CdZnTe2 (space group Cm, monoclinic), -3% equibiaxial strain in (001) by optB88-vdW → theoretical E_g (direct) 0.851 eV
Cd5SSe4 (space group R3m, rhombohedral), +3% equibiaxial strain in (001) by PBE → conduction-band effective mass 0.07 mₑ
BaSrTi2O6 (space group P4/mmm, tetragonal), -1% equibiaxial strain in (110) by PBE → volume per atom 12.5 Å³ per atom
TiRu2Ir (space group P4/mmm, tetragonal) by r2SCAN → enthalpy of formation -0.15 eV atom⁻¹
sulvanite-type Cu3NbS4 (space group P-43m, cubic) by LDA → theoretical E_g (direct) 2.054 eV
Al3GaS6 (space group R3, rhombohedral), +0.75% strain applied along the [0001] axis by SCAN → theoretical E_g (direct) 2.436 eV
La5Pb3 (space group P63/mcm, hexagonal), ε_biax = +2.4% in the (0001) plane, all other strains zero by PBE → theoretical energy gap 0.00 eV
Ag4ClI3 (space group P3m1, trigonal) by LDA → enthalpy of formation -0.46 eV atom⁻¹
C3Si (space group P3m1) by PET-OMat-S (machine-learned potential) (remark: without LO-TO splitting) → highest phonon wavenumber at q = 0 (without LO–TO splitting) 1084 cm^-1
ZnTe (space group P63mc) by Stillinger-Weber (force field) → volume per atom 28.4 Å³ per atom; vs experimental value: ZnTe (F-43m): volume = 28.08 Å³/atom (diffraction)
MnAl (space group Pm-3m, cubic) by WC (remark: doubtful) → mean density of states in a window of roughly ±0.2 eV centred on E_F 1.008 states/eV per atom, average electron speed at the Fermi level 2.691 10⁵ m/s, spin polarization around the Fermi energy -82.63 %
CrB-type HfAl (space group Cmcm), at 5 GPa by r2SCAN → longest Hf–neighbour distance in the first coordination sphere 3.237 Å, relative volume variation -3.646 %
MoW3Te8 (space group Imm2, orthorhombic), -2.25% strain applied along the [001] axis by rev-vdW-DF2 (remark: doubtful) → conduction-band effective mass 0.43 mₑ
MoP (space group P63/mmc, hexagonal) by PBEsol → volume per atom 14.1 Å³ per atom; vs experimental value: MoP (P-6m2): volume = 14.35 Å³/atom (diffraction)
Sr2ScS3F (space group I4mm, tetragonal) by SevenNet-0 (machine-learned potential) (remark: without LO-TO splitting) → highest phonon wavenumber at q = 0 (without LO–TO splitting) 326 cm^-1
NiPt (space group R-3m, rhombohedral), -1.2% strain applied along the [0001] axis by MACE-MPA-0 (machine-learned potential) → elastic strain energy 1.657 meV per atom, tension-positive uniaxial stress -3.293 GPa
Zn3Sn (space group I4/mmm) by r2SCAN → theoretical energy gap 0.00 eV
B2 RuAl (space group Pm-3m) by MACE-MPA-0 (machine-learned potential) → Hill-averaged shear modulus G_H 120.6 GPa, Hill Young's modulus E_H 298.6 GPa, elastic constant C11 354.8 GPa, elastic constant C12 107.8 GPa, elastic constant C44 118.7 GPa, Poisson's ratio (Voigt–Reuss–Hill average) 0.238; vs experimental value: shear modulus = 106 GPa (polycrystal, experimental column of Table 8), Young's modulus = 267 GPa (B2), Poisson's ratio = 0.28 (polycrystal, experimental column of Table 8)
VCr3Si4 (space group R3, rhombohedral), +1.6% equibiaxial strain in (0001) by PBEsol → volume per atom 12.3 Å³ per atom
RuCoPd2Si8 (space group P4mm, tetragonal), +3% equibiaxial strain in (001) by PBE → volume per atom 15.2 Å³ per atom
NbMoO4 (space group Cmmm, orthorhombic), pressurized to 2 GPa by PBE → volume per atom 11.5 Å³ per atom
HfReS2Te2 (space group Imm2, orthorhombic), +2% equibiaxial strain in (001) by PET-MAD-S 1.6 (machine-learned potential) → volume per atom 25.0 Å³ per atom
BiSbSeTe2, sheet by PW91 → conduction band minimum below the vacuum level 4.57 eV
NbVO5 (space group Cm, monoclinic), -1.5% equibiaxial strain in (001) by PBE (remark: doubtful) → hole eff. mass (directional harmonic avg.) 2.465 mₑ